{"formula": "M-YTaO₄", "case": "Ca_Y, 1 in every 4 substituted", "xc": "r²SCAN+rVV10", "calculated largest energy gap near the Fermi level [eV]": 4.562, "calculated HOMO-LUMO energy gap ΔE_HL [eV]": 0.000, "observed": "undoped YTaO4 (C2/c): optical gap 5.0 eV (single crystal, absorption edge from Tauc plots of polarized transmittance)"}